Simulation summary

| Formula | Symmetry | Theory | Remark | Result | expt. |
|---|---|---|---|---|---|
| MgScZr2 | Pmm2 | OFR2 | - | enthalpy of formation 0.02 eV/atom | - |
| zinc germanate (Zn2GeO4) | Cmmm | rigid-ion Morse (force field) | without LO-TO splitting | maximum zone-center phonon frequency (no LO-TO splitting) 845 cm⁻¹ | Zn2GeO4 (R-3): highest zone-centre phonon 802 cm⁻¹ (micro-Raman) |